Calculated properties

DFT (PBEsol) predicts that half-Heusler TiCoSb has an isotropic shear modulus of 82.4 GPa, an isotropic Young's modulus of 210 GPa, an isotropic Poisson's ratio of 0.277, an elastic constant C11 of 287 GPa, an elastic constant C12 of 92.4 GPa and an elastic constant C13 of 92.4 GPa. When it is measured, the Young's modulus is 196 GPa (sound velocities).